GeC (Cm), -1.2% [010] uniaxial strain / GFN1-xTB (tight binding) / density of states N(E) averaged over approximately E$_{F}$ ± 0.2 eV 0.170 states/eV per atom / energy relative to the unstrained structure 1.605 meV atom⁻¹ / σ (uniaxial, tension positive) -3.210 GPa
ReMoTe$_{4}$ (P-6m2), under 2 GPa pressure / rev-vdW-DF2 / atomic volume 24.3 Å^3/atom
Pd$_{3}$Ag$_{5}$ (I4/mmm) / EAM (force field) / isotropic shear modulus μ (Hill approximation) 38.63 GPa / Hill-averaged Young's modulus 105.5 GPa / elastic stiffness coefficient c$_{11}$ 201.3 GPa / elastic stiffness coefficient c$_{12}$ 80.57 GPa / elastic stiffness coefficient c$_{13}$ 115.1 GPa / elastic stiffness coefficient c$_{33}$ 154.0 GPa
ZnIn2O4 (Pnma) / DFT-PBEsol / atomic volume 12.9 Å^3/atom
Nb4SbAsBi2 (Pc) / PET-OMat-S (machine-learned potential) / K$_{0}$ 122 GPa
VMoTe$_{4}$ (P-6m2), +1.5% equibiaxial strain in (0001) / DFT-PBEsol / density of states N(E) averaged over approximately E$_{F}$ ± 0.2 eV 0.260 states/eV per atom / spin polarisation near the Fermi level -42.67 % / largest on-site spin moment 1.023 μB
FeTi$_{4}$S$_{8}$ (C2/m), under 2.5 GPa pressure / CHGNet 0.3.0 (machine-learned potential) / atomic volume 16.4 Å^3/atom; vs measured: FeTi4S8 (C2/m) at ambient pressure: volume = 17.82 Å³/atom (diffraction)
SnSSe (P63mc), -1.5% biaxial strain in the (0001) plane / PBE+D3 / lowest optical phonon frequency at Γ (imaginary shown as negative) 22.47 cm⁻¹
cubic perovskite TaLiO$_{3}$ / AM05 / atomic volume 12.2 Å^3/atom; vs measured: TaLiO3 (R3c): volume = 10.56 Å³/atom (diffraction)
InN (F-43m), +1% biaxial strain in the (111) plane / PET-MAD-S 1.6 (machine-learned potential) / energy relative to the unstrained structure 2.800 meV atom⁻¹ / mean in-plane normal stress in the tension-positive convention 2.767 GPa
Cd2Zn2S3Se (Pm) / r2SCAN+D3(BJ) / calculated direct gap E$_{g}$,dir 1.336 eV
Cu3Au-type Pt$_{3}$Ni / DFT-PBE (remark: doubtful) / net magnetic moment μ 0.33 μB per atom
YPS$_{4}$ (I-4) / DFT-PBE / static k value 13.6
white tin (Sn), +1% equibiaxial strain in (001) / DFT-PBEsol / strain component in the direction normal to (001) -0.661 %
Ni$_{3}$FeS$_{8}$ (R-3) / MACE-MPA-0 (machine-learned potential) / elastic stiffness coefficient c$_{44}$ 66.14 GPa / ν$_{H}$ 0.257 / aggregate compressional wave velocity V$_{P}$ 6.517 km/s / isotropic aggregate V$_{S}$ 3.728 km/s / Debye temperature from elastic constants 509.6 K
CdHgSeTe (P3m1), +6.75% shear strain between [0001] and [11-20] / DFT (r2SCAN) / mean NN distance 2.710 Å / minimum distance from Cd to its nearest neighbors 2.660 Å / maximum distance from Cd to its first-shell neighbors 2.818 Å
AuCuSn2 (P-3m1) / DFT-PBE / density of states N(E) averaged over approximately E$_{F}$ ± 0.2 eV 0.341 states/eV per atom / Fermi-surface average of v$_{F}$ 11.06 10⁵ m/s
Al$_{3}$As$_{2}$Sb (Pm) / DFT-PBE / lattice parameter along the a axis 7.219 Å / unit-cell parameter b 4.170 Å / unit cell dimension c 10.19 Å / density 3.815 g/cm3 / mean NN distance 2.511 Å / angle between the a and c axes of the conventional cell 90.08 °
Hg$_{3}$Sb$_{2}$ (Pn-3m) / r2SCAN+rVV10 (remark: doubtful) / density of states N(E) averaged over approximately E$_{F}$ ± 0.2 eV 0.404 states/eV per atom
MoNbN$_{2}$ (R-3m) / PET-OMat-S (machine-learned potential) (remark: without LO-TO splitting) / top zone-centre optical mode 518 cm⁻¹
MnSe$_{2}$ (Pa-3) / DFT-PBE / density of states N(E) averaged over approximately E$_{F}$ ± 0.4 eV 0.660 states/eV per atom / spin polarisation near the Fermi level -87.84 % / largest on-site spin moment 1.144 μB; vs measured: MnSe2 (cubic, Pa-3): ordered moment = 5 μB (for Mn, 4.2 K)
TaNbVN3 (P3m1) / revPBE (remark: doubtful) / density of states N(E) averaged over approximately E$_{F}$ ± 0.2 eV 0.109 states/eV per atom
Ge$_{5}$SiN$_{8}$ (I-4) / DFT-PBEsol / atomic volume 11.0 Å^3/atom
Rb3HI2 (P4/mmm) / GW (G0W0@PBE) / calculated direct gap E$_{g}$,dir 5.440 eV
HfMn6Sn6 (P6/mmm), +1.5% biaxial strain in the (0001) plane, other dimensions held / DFT-PBE / mean NN distance 2.761 Å / minimum distance from Mn to its nearest neighbors 2.722 Å / maximum distance from Mn to its first-shell neighbors 2.830 Å
SiCO$_{4}$ (P2), -1.2% equibiaxial strain in (010) / CHGNet 0.3.0 (machine-learned potential) / energy relative to the unstrained structure 2.043 meV atom⁻¹ / mean in-plane normal stress in the tension-positive convention -2.577 GPa
Ga$_{2}$InSb$_{3}$ (Cm) / SevenNet-0 (machine-learned potential) / total energy with respect to the Cm configuration with 44% unlike-atom pairs 1.372 meV atom⁻¹
ZrS$_{2}$, freestanding sheet, ε$_{xx}$ = +1.5%, other strain components zero, x ∥ shortest lattice vector / DFT-PBE / mean NN distance 2.572 Å / thickness t measured between outermost atomic centres 2.873 Å / minimum distance from Zr to its nearest neighbors 2.572 Å / maximum distance from Zr to its first-shell neighbors 2.584 Å
YLaO$_{3}$ (P3m1) / DFT (r2SCAN) / calculated energy gap 4.47 eV
wurtzite AlP (P6$_{3}$mc), -3.6% equibiaxial strain in (11-20) / WC / harmonic average of the effective mass of holes over crystal directions 0.390 m₀ / energy relative to the unstrained structure 27.32 meV atom⁻¹ / mean in-plane normal stress in the tension-positive convention -5.725 GPa
Sn$_{2}$S$_{3}$Se (Cm), ordered, space group Cm, 42% unlike pairs / PET-OMat-S (machine-learned potential) (remark: doubtful: it includes the strain energy of another functional's geometry) / total energy with respect to the Cm configuration with 38% unlike-atom pairs 0.511 meV atom⁻¹
wurtzite AlN, cell parameters taken from GaN / PBE0 / calculated energy gap 5.24 eV; vs measured: unstrained AlN (hexagonal, P63mc): band gap = 6.3 eV